{"formula": "NiInO₃", "sg": "No. 14", "xc": "PET-OMat, harmonic, on a structure that the potential relaxed and DFT didn't", "lowest Γ-point optical phonon frequency from a machine-learned potential (negative if imaginary) [cm⁻¹]": 75, "maximum phonon frequency at Γ from a machine-learned interatomic potential (no NAC) [cm⁻¹]": 580, "phonon ω_min over cell-doubling q (ML potential, < 0 if imaginary) [cm⁻¹]": 42, "most negative phonon frequency (MLIP, 0 if no imaginary modes) [cm⁻¹]": 0, "highest phonon frequency from a machine-learned interatomic potential [cm⁻¹]": 580, "mean phonon frequency ⟨ω⟩ (MLIP) [cm⁻¹]": 306}
{"formula": "Ga", "sg": "No. 166", "xc": "PET-MAD, harmonic, on a structure that the potential relaxed and DFT didn't", "lowest Γ-point optical phonon frequency from a machine-learned potential (negative if imaginary) [cm⁻¹]": 111, "maximum phonon frequency at Γ from a machine-learned interatomic potential (no NAC) [cm⁻¹]": 182, "phonon ω_min over cell-doubling q (ML potential, < 0 if imaginary) [cm⁻¹]": 24, "most negative phonon frequency (MLIP, 0 if no imaginary modes) [cm⁻¹]": 0, "highest phonon frequency from a machine-learned interatomic potential [cm⁻¹]": 201, "mean phonon frequency ⟨ω⟩ (MLIP) [cm⁻¹]": 119, "measured": "Ga (Cmce): highest zone-centre phonon = 246 cm⁻¹ (Raman scattering)"}
{"formula": "CoGaAl₂", "sg": "No. 8", "xc": "PET-MAD, harmonic, on a structure that the potential relaxed and DFT didn't", "lowest Γ-point optical phonon frequency from a machine-learned potential (negative if imaginary) [cm⁻¹]": 84, "maximum phonon frequency at Γ from a machine-learned interatomic potential (no NAC) [cm⁻¹]": 407, "phonon ω_min over cell-doubling q (ML potential, < 0 if imaginary) [cm⁻¹]": 55, "most negative phonon frequency (MLIP, 0 if no imaginary modes) [cm⁻¹]": 0, "highest phonon frequency from a machine-learned interatomic potential [cm⁻¹]": 426, "mean phonon frequency ⟨ω⟩ (MLIP) [cm⁻¹]": 231}
{"formula": "CuGaGeP3", "sg": "C2", "xc": "a learned potential, harmonic, on a structure that the potential relaxed and DFT didn't", "lowest Γ-point optical phonon frequency from a machine-learned potential (negative if imaginary) [cm⁻¹]": 23, "maximum phonon frequency at Γ from a machine-learned interatomic potential (no NAC) [cm⁻¹]": 459, "phonon ω_min over cell-doubling q (ML potential, < 0 if imaginary) [cm⁻¹]": 11, "most negative phonon frequency (MLIP, 0 if no imaginary modes) [cm⁻¹]": 0, "highest phonon frequency from a machine-learned interatomic potential [cm⁻¹]": 463, "mean phonon frequency ⟨ω⟩ (MLIP) [cm⁻¹]": 246}
{"formula": "BaLaSbO₅", "sg": "No. 62", "xc": "PET-MAD, harmonic, on a structure that the potential relaxed and DFT didn't", "lowest Γ-point optical phonon frequency from a machine-learned potential (negative if imaginary) [cm⁻¹]": 52, "maximum phonon frequency at Γ from a machine-learned interatomic potential (no NAC) [cm⁻¹]": 704, "phonon ω_min over cell-doubling q (ML potential, < 0 if imaginary) [cm⁻¹]": 30, "most negative phonon frequency (MLIP, 0 if no imaginary modes) [cm⁻¹]": 0, "highest phonon frequency from a machine-learned interatomic potential [cm⁻¹]": 710, "mean phonon frequency ⟨ω⟩ (MLIP) [cm⁻¹]": 301}
{"formula": "Ni3In10", "sg": "R-3m", "xc": "PET-MAD, harmonic, on a structure that the potential relaxed and DFT didn't", "lowest Γ-point optical phonon frequency from a machine-learned potential (negative if imaginary) [cm⁻¹]": 32, "maximum phonon frequency at Γ from a machine-learned interatomic potential (no NAC) [cm⁻¹]": 201, "phonon ω_min over cell-doubling q (ML potential, < 0 if imaginary) [cm⁻¹]": 18, "most negative phonon frequency (MLIP, 0 if no imaginary modes) [cm⁻¹]": 0, "highest phonon frequency from a machine-learned interatomic potential [cm⁻¹]": 208, "mean phonon frequency ⟨ω⟩ (MLIP) [cm⁻¹]": 116}
{"formula": "GeTaS₄", "sg": "No. 38", "xc": "PET-OMat, harmonic, on a structure that the potential relaxed and DFT didn't", "lowest Γ-point optical phonon frequency from a machine-learned potential (negative if imaginary) [cm⁻¹]": -9, "maximum phonon frequency at Γ from a machine-learned interatomic potential (no NAC) [cm⁻¹]": 434, "phonon ω_min over cell-doubling q (ML potential, < 0 if imaginary) [cm⁻¹]": -12, "highest phonon frequency from a machine-learned interatomic potential [cm⁻¹]": 434}
{"formula": "CuInO(AsO₄)", "sg": "No. 62", "xc": "PET-OMat, harmonic, on a structure that the potential relaxed and DFT didn't", "lowest Γ-point optical phonon frequency from a machine-learned potential (negative if imaginary) [cm⁻¹]": 20, "maximum phonon frequency at Γ from a machine-learned interatomic potential (no NAC) [cm⁻¹]": 861, "phonon ω_min over cell-doubling q (ML potential, < 0 if imaginary) [cm⁻¹]": 25, "most negative phonon frequency (MLIP, 0 if no imaginary modes) [cm⁻¹]": 0, "highest phonon frequency from a machine-learned interatomic potential [cm⁻¹]": 868, "mean phonon frequency ⟨ω⟩ (MLIP) [cm⁻¹]": 344}
{"formula": "ZrGe₂N₄", "sg": "No. 6", "xc": "PET-MAD, harmonic, on a structure that the potential relaxed and DFT didn't", "lowest Γ-point optical phonon frequency from a machine-learned potential (negative if imaginary) [cm⁻¹]": 33, "maximum phonon frequency at Γ from a machine-learned interatomic potential (no NAC) [cm⁻¹]": 896, "phonon ω_min over cell-doubling q (ML potential, < 0 if imaginary) [cm⁻¹]": 17, "most negative phonon frequency (MLIP, 0 if no imaginary modes) [cm⁻¹]": 0, "highest phonon frequency from a machine-learned interatomic potential [cm⁻¹]": 913, "mean phonon frequency ⟨ω⟩ (MLIP) [cm⁻¹]": 433}
{"formula": "Ba₃Ni₃As₄", "sg": "No. 12", "xc": "PET-MAD, harmonic, on a structure that the potential relaxed and DFT didn't", "lowest Γ-point optical phonon frequency from a machine-learned potential (negative if imaginary) [cm⁻¹]": 41, "maximum phonon frequency at Γ from a machine-learned interatomic potential (no NAC) [cm⁻¹]": 264, "phonon ω_min over cell-doubling q (ML potential, < 0 if imaginary) [cm⁻¹]": 12, "most negative phonon frequency (MLIP, 0 if no imaginary modes) [cm⁻¹]": 0, "highest phonon frequency from a machine-learned interatomic potential [cm⁻¹]": 266, "mean phonon frequency ⟨ω⟩ (MLIP) [cm⁻¹]": 129}
{"formula": "ZrNb₂O₅", "sg": "No. 148", "xc": "PET-OMat, harmonic, on a structure that the potential relaxed and DFT didn't", "lowest Γ-point optical phonon frequency from a machine-learned potential (negative if imaginary) [cm⁻¹]": 58, "maximum phonon frequency at Γ from a machine-learned interatomic potential (no NAC) [cm⁻¹]": 788, "phonon ω_min over cell-doubling q (ML potential, < 0 if imaginary) [cm⁻¹]": 32, "most negative phonon frequency (MLIP, 0 if no imaginary modes) [cm⁻¹]": 0, "highest phonon frequency from a machine-learned interatomic potential [cm⁻¹]": 788, "mean phonon frequency ⟨ω⟩ (MLIP) [cm⁻¹]": 345}
{"formula": "BaPbCr₂O₅", "sg": "No. 62", "xc": "PET-OMat, harmonic, on a structure that the potential relaxed and DFT didn't", "lowest Γ-point optical phonon frequency from a machine-learned potential (negative if imaginary) [cm⁻¹]": 31, "maximum phonon frequency at Γ from a machine-learned interatomic potential (no NAC) [cm⁻¹]": 665, "phonon ω_min over cell-doubling q (ML potential, < 0 if imaginary) [cm⁻¹]": 19, "most negative phonon frequency (MLIP, 0 if no imaginary modes) [cm⁻¹]": 0, "highest phonon frequency from a machine-learned interatomic potential [cm⁻¹]": 684, "mean phonon frequency ⟨ω⟩ (MLIP) [cm⁻¹]": 283}
{"formula": "Be₁₂Sb₄O₂₁", "sg": "No. 1", "xc": "a learned potential, harmonic, on a structure that the potential relaxed and DFT didn't", "lowest Γ-point optical phonon frequency from a machine-learned potential (negative if imaginary) [cm⁻¹]": 33, "maximum phonon frequency at Γ from a machine-learned interatomic potential (no NAC) [cm⁻¹]": 1017, "phonon ω_min over cell-doubling q (ML potential, < 0 if imaginary) [cm⁻¹]": 27, "most negative phonon frequency (MLIP, 0 if no imaginary modes) [cm⁻¹]": 0, "highest phonon frequency from a machine-learned interatomic potential [cm⁻¹]": 1107, "mean phonon frequency ⟨ω⟩ (MLIP) [cm⁻¹]": 549}
{"formula": "CoZnB", "sg": "No. 11", "xc": "PET-MAD, harmonic, on a structure that the potential relaxed and DFT didn't", "lowest Γ-point optical phonon frequency from a machine-learned potential (negative if imaginary) [cm⁻¹]": 11, "maximum phonon frequency at Γ from a machine-learned interatomic potential (no NAC) [cm⁻¹]": 755, "phonon ω_min over cell-doubling q (ML potential, < 0 if imaginary) [cm⁻¹]": -8, "highest phonon frequency from a machine-learned interatomic potential [cm⁻¹]": 775}
{"formula": "HfO2", "sg": "P21/m", "xc": "PET-MAD, harmonic, on a structure that the potential relaxed and DFT didn't", "lowest Γ-point optical phonon frequency from a machine-learned potential (negative if imaginary) [cm⁻¹]": 122, "maximum phonon frequency at Γ from a machine-learned interatomic potential (no NAC) [cm⁻¹]": 663, "phonon ω_min over cell-doubling q (ML potential, < 0 if imaginary) [cm⁻¹]": 53, "most negative phonon frequency (MLIP, 0 if no imaginary modes) [cm⁻¹]": 0, "highest phonon frequency from a machine-learned interatomic potential [cm⁻¹]": 742, "mean phonon frequency ⟨ω⟩ (MLIP) [cm⁻¹]": 374, "measured": "HfO2 (monoclinic, P21/c): highest zone-centre phonon = 774 cm⁻¹ (highest Raman-active mode, Raman spectroscopy)"}
{"formula": "Mn₂VS₄", "sg": "No. 65", "xc": "PET-OMat, harmonic, on a structure that the potential relaxed and DFT didn't", "lowest Γ-point optical phonon frequency from a machine-learned potential (negative if imaginary) [cm⁻¹]": 83, "maximum phonon frequency at Γ from a machine-learned interatomic potential (no NAC) [cm⁻¹]": 317, "phonon ω_min over cell-doubling q (ML potential, < 0 if imaginary) [cm⁻¹]": -97, "most negative phonon frequency (MLIP, 0 if no imaginary modes) [cm⁻¹]": -97, "highest phonon frequency from a machine-learned interatomic potential [cm⁻¹]": 321}